Experimentally, unstrained NpOSe (P4/nmm) has a volume of 17.31 Å³/atom (100 K, diffraction). NpOSe [P4/nmm] (+1.6% uniaxial deformation along [100]) was studied in MACE-MPA-0 (machine-learned potential), where its V/N equals 17.5 Å^3/atom.
Within DFT-PBEsol, Ba2CuOsO6 [I4/m] is found to have a V/N of 13.2 Å^3/atom.
Within rVV10, NbW2Te6 [Cm] is found to have a V/N of 26.9 Å^3/atom.
Ta3Hg [Pm-3n] was studied in PET-MAD-S 1.6 (machine-learned potential), where its V/N equals 18.3 Å^3/atom.
Within DFT-PBEsol, As2SO5 [Cm] (external pressure of 5 GPa) (remark: doubtful: it relaxed to a cell whose proportions differ from the given one's by over 8%) is found to have a V/N of 12.4 Å^3/atom.
GaAlN2 [Pca21] was studied in DFT-PBEsol, where its V/N equals 10.9 Å^3/atom.
Within CHGNet 0.3.0+D3(BJ) (machine-learned potential), HfZr2S5Te [P1] ((001) in-plane biaxial strain of +1%) is found to have a V/N of 23.6 Å^3/atom.
Within DFT-HSE06, Cd6SeTe5 [P3m1] is found to have a V/N of 34.3 Å^3/atom.
In the lab, unstrained AgC2N3 (Pnma) shows a volume of 14.53 Å³/atom (diffraction). AgC2N3 (silver dicyanamide) [Pnma] ((001) in-plane biaxial strain of -1.5%) was studied in DFT-r2SCAN, where its V/N equals 14.4 Å^3/atom.
NpN [Fm-3m] was studied in DFT-HSE06 (remark: doubtful), where its V/N equals 15.0 Å^3/atom.
IrMn3Ag2 [Pm] was studied in DFT-HSE06 (remark: doubtful), where its V/N equals 16.3 Å^3/atom.
Within DFT-HSE06, WTaMoNi5 [Cm] is found to have a V/N of 12.6 Å^3/atom.
Within PET-MAD-S 1.6 (machine-learned potential), BaAu2AlSn [P4/nmm] (external pressure of 1 GPa) is found to have a V/N of 24.2 Å^3/atom.
Within DFT-PBEsol, Cd3SeTe2 [C2/c] is found to have a V/N of 25.5 Å^3/atom.
Within MACE-MPA-0 (machine-learned potential), Hf2Ag2ZnF14 [C2/m] (external pressure of 2.5 GPa) is found to have a V/N of 14.5 Å^3/atom.
PdCu2Al3 [P4/mmm] was studied in MACE-MPA-0 (machine-learned potential), where its V/N equals 13.6 Å^3/atom.
Within DFT-r2SCAN, ScBiS3 [P-1] (P-1 site ordering, fraction of unlike pairs = 75%) is found to have a V/N of 25.0 Å^3/atom.
ordered CaZnGe0.5Sn0.5 [P-6m2] was studied in SG4, where its V/N equals 22.2 Å^3/atom.
SrCaSe4 [C2/m] was studied in DFT-PBEsol, where its V/N equals 27.5 Å^3/atom.
Within DFT-PBEsol, CrV3P4 [Pm] is found to have a V/N of 12.6 Å^3/atom.
Pd3Te8 [R-3] was studied in DFT-PBEsol, where its V/N equals 24.4 Å^3/atom.
Mn5B3 [I4/mcm] was studied in DFT-PBEsol, where its V/N equals 8.6 Å^3/atom.
Within DFT-HSE06, CdGa4Sb4Se [R3m] ((0001) in-plane biaxial strain of +1.6%) is found to have a V/N of 29.6 Å^3/atom.
ordered NaHgAs0.5P0.5 [P-4m2] was studied in PET-OMAD-S (machine-learned potential), where its V/N equals 22.3 Å^3/atom.
Within MACE-MPA-0 (machine-learned potential), Ba2TlPCl2 [P-6m2] ((0001) in-plane biaxial strain of +1.5%) is found to have a V/N of 36.9 Å^3/atom.
Rh8CuNi [P4/mmm] (at 16 GPa) was studied in DFT-PBEsol, where its V/N equals 12.4 Å^3/atom.
Within MACE-MPA-0 (machine-learned potential), NbW [Amm2] (+1.6% uniaxial deformation along [001]) is found to have a V/N of 17.1 Å^3/atom.
Within DFT-HSE06, Ba6MgPbO2 [Fm-3m] is found to have a V/N of 34.0 Å^3/atom.
Cd3CaO4 [Cmmm] ((001) in-plane biaxial strain of +0.5%) was studied in PET-MAD-S 1.6 (machine-learned potential), where its V/N equals 13.2 Å^3/atom.
Within DFT-PBEsol, Ni5Cu2Al7 [Cmmm] is found to have a V/N of 12.0 Å^3/atom.
Within BEEF-vdW, Li2GeI4 [I4/mmm] is found to have a V/N of 38.0 Å^3/atom.
Within DFT-PBEsol, MgTaNi2 [P4/mmm] is found to have a V/N of 14.6 Å^3/atom.